First-principles data

- InP (indium phosphide), (001) in-plane biaxial strain of +1%: PET-OMat-S+D3(BJ) (machine-learned potential) frequency of the lowest Γ-point optical mode (negative values denote imaginary frequencies) 291.7 cm⁻¹
- Pd2GeSi in Pmc21, -3% biaxial strain in the (001) plane: PET-OMAD-S (machine-learned potential) E_strained − E_unstrained 16.38 meV/atom, avg. in-plane stress (+ = tension) -5.960 GPa
- MoWO6 in Amm2, +2% biaxial (001) strain at constant perpendicular cell length: CHGNet 0.3.0 (machine-learned potential) E_strained − E_unstrained 11.70 meV/atom, avg. in-plane stress (+ = tension) 6.417 GPa
- TaTiCN in P4/mmm: PET-MAD-S 1.6 (machine-learned potential) bulk modulus B 262 GPa
- t-hafnium oxide, (110) in-plane biaxial strain of -1.5%: HSE06@PBE calculated minimum direct band gap 6.459 eV; vs observed: unstrained HfO2 (phase not stated): smallest direct gap = 5.9 eV
- Cu2GeO2 in C2/c: PBE formation energy -0.6 eV per atom
- GeSiO4 in I-4, -3% biaxial strain in the (001) plane: PBEsol a 4.824 Å, lattice constant c 7.617 Å, density 3.086 g/cc, shortest Si–neighbor distance in the first coordination shell 1.641 Å, longest Si bond length in the first coordination shell 1.641 Å, (001) out-of-plane strain 2.143 %
- Sn2Hf2S7Se in Cm, +2% biaxial (001) strain at constant perpendicular cell length: HSE06@PBE calculated minimum direct band gap 1.005 eV
- GeSSe, sheet, -1.5% biaxial strain in its plane: LDA (remark: without LO-TO splitting) top zone-centre optical mode 368 cm⁻¹
- GaIn3N3As in P3m1: GFN1-xTB (tight binding) frequency of the lowest Γ-point optical mode (negative values denote imaginary frequencies) 23.07 cm⁻¹
- rocksalt cesium chloride, uniaxially strained by +2% along [110], zero transverse strain: PBEsol frequency of the lowest Γ-point optical mode (negative values denote imaginary frequencies) 88.69 cm⁻¹, average high-frequency dielectric constant 2.477; vs observed: unstrained CsCl (Pm-3m): electronic permittivity = 2.6 (table mostly at 300 K)
- AlGaNP in P3m1: PBEsol frequency of the lowest Γ-point optical mode (negative values denote imaginary frequencies) 69.71 cm⁻¹
- La2RuAlO6 in I4/m, +2.4% uniaxial strain along [001]: PBE cell volume per atom 12 Å3/atom
- MnLi2NaF6 in P21/c: r2SCAN largest on-site spin moment 3.750 μ_B
- HgTe (mercury telluride) in F-43m: Stillinger-Weber (force field) Debye temperature from elastic wave velocities 138.3 K; vs observed: Debye temperature = 143 K (cubic)
- AlInAsSb in Pmm2: PBEsol+SOC (remark: doubtful: the gap is so narrow that the bands may be crossed or inverted) calculated bandgap 0.1 eV
- cubic perovskite lead zirconate: r2SCAN cell volume per atom 14 Å3/atom; vs observed: PbZrO3 (Pbam): volume = 14.27 Å³/atom (100 K, diffraction)
- GaSBr in Pmmn: rev-vdW-DF2 G_VRH 20.06 GPa, Young's modulus E in the Hill approximation 48.44 GPa, polycrystalline Poisson's ratio ν (Hill average) 0.208
- NbCuO3 in R-3c: PBE+D2 (remark: doubtful: it includes the strain energy of another functional's geometry) formation energy -2.0 eV per atom
- GaInPAs in Cm, +3% biaxial (001) strain at constant perpendicular cell length: PBE average distance from each atom to its closest neighbor 2.516 Å, shortest In–neighbor distance in the first coordination shell 2.612 Å, longest In bond length in the first coordination shell 2.714 Å
- Hf2Pb3C3Sn2 in R3m: LDA cell volume per atom 20 Å3/atom
- AgBaGaF6 in P312: PBE average electron effective mass 0.58 m_e
- alpha-quartz silica in P3221, (0001) in-plane biaxial strain of -2%: PET-MAD-S 1.6 (machine-learned potential) cell volume per atom 12 Å3/atom; vs observed: unstrained SiO2 (P3221): volume = 12.58 Å³/atom (298 K, diffraction)
- HfTi2CN2 in P3m1, (0001) in-plane biaxial strain of +2.4%: PBEsol density of states N(E) averaged over approximately EF ± 0.2 eV 0.347 states/eV per atom, E_strained − E_unstrained 20.03 meV/atom, avg. in-plane stress (+ = tension) 12.50 GPa